Rb2SrPtSe5 (space group P21/m), no spin by r2SCAN+rVV10 → mass density 5.48 g/cm^3, atomisation energy per atom 3.69 eV/atom
NbVO3(OH) (space group #9) by r2SCAN+rVV10 → total magnetic moment per atom 0.43 μB/atom
YAlO3 (yttrium monoaluminate) (space group #26) by r2SCAN meta-GGA → atomic volume 10.1 Å³/atom [experiment: YAlO3 (P63/mmc): volume = 12.34 Å³/atom (diffraction)]
CuNi(BO3)F (space group #7) by r2SCAN+U → maximum on-site magnetic moment 1.70 μ_B, saturation magnetic polarisation J_s 0.00 T, energy of the lowest non-ferromagnetic order relative to the ferromagnetic state -13.2 meV per magnetic atom
iron cobalt phosphide FeCo2P2 (space group #12) by DFT (PBE) → atomic volume 11.8 Å³/atom
Ti3AlN (space group Cmcm) by r2SCAN meta-GGA → atomic volume 13.8 Å³/atom
Fe2IBr3 (space group P1) by PBE+U → atomic volume 32.9 Å³/atom
cotunnite-type plumbous bromide by r2SCAN+rVV10 → Pb-s weight at the VB edge 7 %
nickel uranium sulfide NiUS3 (space group #62) by r2SCAN meta-GGA → calculated band gap 0.00 eV
MnFeO(PO4) (space group C2/c) by a test of r2SCAN's magnetic order (no splitting calculated) → mean AM spin splitting at the HSE06 level 0.000 eV
Cs-Sn compound CsSn (space group #88) by HSE06 hybrid DFT → calculated smallest direct band-gap energy E_g,dir 1.36 eV
PbHfO3 (lead hafnium oxide) (space group #161), compare: mixture by PBE against the same mixture → formation energy from competing phases (GGA-PBE) 8 meV per atom
Dy3Si2O6Cl5 (space group #12) by r2SCAN+rVV10 → modulus of rigidity (G) 31 GPa, elastic modulus 79 GPa
LiPt2Ga (space group Fm-3m) by r2SCAN meta-GGA → atomic volume 13.5 Å³/atom
CrMn3P4 (space group Pm) by DFT (PBE) → total magnetic moment per atom 0.69 μB/atom
KNbF6 (potassium hexafluoroniobate(V)) (space group #216) by PBE0 → calculated smallest direct band-gap energy E_g,dir 8.67 eV, mass density 2.45 g/cm^3, formation energy with respect to competing phases 72 meV per atom
cesium manganese bromide Cs3MnBr5 (space group #63) by r2SCAN meta-GGA → heat of formation -1.75 eV/atom
lanthanum iron cobalt silicide LaFeCoSi2 (space group #119) by r2SCAN meta-GGA → mass density 6.28 g/cm^3, atomisation energy per atom 5.09 eV/atom, DOS at the Fermi level 0.651 per eV per atom
Eu3PI3 (space group #11) by r2SCAN+U, with Eu²⁺ and U = 5 eV → r2SCAN+U bandgap with 4f electrons treated as valence 1.08 eV
BaSO4 (space group F-43m) by r2SCAN meta-GGA → mass density 3.99 g/cm^3, formation energy with respect to competing phases 152 meV per atom, atomisation energy per atom 5.03 eV/atom [experiment: BaSO4 (Pnma): cohesive energy = 2929 kJ/mol (298 K, standard enthalpy of atomisation); BaSO4 (orthorhombic, Pnma): density = 4.5 g/cm³ (298 K)]
calcium iron oxide CaFe3O6 (space group #12) by r2SCAN meta-GGA (remark: the magnetic order is undecided) → total magnetic moment per atom 0.40 μB/atom
Li7N2F (space group #65) by r2SCAN meta-GGA → total magnetic moment per atom 0.00 μB/atom
BaLa3O4N (space group #36) by DFT (PBE) → atomic volume 18.9 Å³/atom
MnV2O5 (space group Cmcm) by a learned potential, on a structure that the potential relaxed and DFT didn't → equilibrium volume V_0 from ML force field relaxation only (no DFT relaxation) 11.37 Å³/atom, MLIP formation energy (MLIP-relaxed structure, no DFT relaxation) -2.395 eV/atom, MLP-predicted formation energy with respect to competing phases for a structure relaxed by the MLP only, without DFT 33 meV per atom
manganese beryllium arsenide Mn2BeAs2 (space group #137) by r2SCAN meta-GGA → maximum on-site magnetic moment 3.87 μ_B, saturation magnetic polarisation J_s 0.00 T, energy of the lowest non-ferromagnetic order relative to the ferromagnetic state -432 meV per magnetic atom
lithium manganese oxide Li3Mn2O5 (space group #2) by r2SCAN+U → maximum on-site magnetic moment 3.36 μ_B, saturation magnetic polarisation J_s 0.95 T, energy of the lowest non-ferromagnetic order relative to the ferromagnetic state 2 meV per magnetic atom
BaHfSiO5 (space group #15) by the learned potential PET-MAD, at its own relaxed structure and not DFT's → MLIP-relaxed volume 14.22 Å³/atom, MLIP formation energy (MLIP-relaxed structures) -3.426 eV/atom, machine-learned force field energy above the hull of competing phases at MLFF-optimised geometries 40 meV per atom
Dy2MgPd2 (space group P4/mbm) by DFT (PBE) → atomic volume 22.4 Å³/atom
cesium beryllium manganese selenide Cs2BeMn2Se4 (space group #134) by r2SCAN+rVV10 → total magnetic moment per atom 0.00 μB/atom
Sm-Cu-Cd compound Sm2Cu2Cd (space group #127) by r2SCAN meta-GGA → heat of formation -0.29 eV/atom
MgZrF6 (magnesium fluorozirconate) (space group #148) by r2SCAN meta-GGA → calculated smallest direct band-gap energy E_g,dir 7.68 eV
As2O3 (space group Pc) by r2SCAN+D4 → calculated smallest direct band-gap energy E_g,dir 4.28 eV [experiment: As2O3 (monoclinic, P21/c): band gap = 4.0 eV]